Simulation summary

monoclinic InTaO₄ was studied in G0W0 with the Bethe-Salpeter equation (from r²SCAN) (remark: estimated for the indirect exciton, with the direct one at 5.25 eV), where its calculated G0W0+BSE optical gap equals 5.05 eV.

Within G0W0 with the Wannier-Mott model (from r²SCAN), hexagonal CaZnOS (P6₃mc) (remark: with the binding by the Wannier-Mott model) is found to have a calculated G0W0+BSE optical gap of 4.43 eV and a lowest direct exciton energy (G0W0+BSE) of 4.43 eV. In the lab, it shows a band gap of 3.7 eV (experimental value quoted from Sambrook et al. 2007).